Computed values

We ran PBEsol+DMFT at 1200 K with U = 7.1 eV, paramagnetic on rhombohedral chromium(III) chloride (space group R-3, no. 148) (u: 7.1, double counting: following, kelvin: 1200) and found that its energy gap from paramagnetic DMFT is 2.1 eV, its DMFT long-time local moment along one axis in the paramagnetic state, maximum over sites is 3.1 μ_B and its largest equal-time local moment ⟨m_z²⟩^(1/2) from dynamical mean-field theory (DMFT) is 3.22 μ_B. Experiment gives CrCl3 (R-3) an optical gap of 1.76 eV (single crystal, low-temperature absorbance).